Calculations on hexagonal Ta2CB (No. 187) with DFT (r2SCAN) yield a resistivity from phonons at 300 K (in the basal plane) of 43.84 μΩ cm, a resistivity from phonons at 300 K (along c) of 7.016 μΩ cm, an electron-phonon coupling constant λ of 0.496 and an electrons' mean free path at 300 K of 10.67 nm.
Calculations on orthorhombic Pd-Hf compound Pd5Hf (No. 65) with r2SCAN+rVV10 yield a calculated band gap of 0.0 eV.
Calculations on Rb2TeBr6 (I4/m) with hybrid DFT (HSE06) yield a calculated band gap of 2.7 eV. When Rb2TeBr6 (Fm-3m) is measured, the optical gap is 2.0 eV (300 K, diffuse reflectance).
Calculations on TaV3Mo4 (Pmmm) with hybrid DFT (HSE06) yield a calculated band gap of 0.0 eV.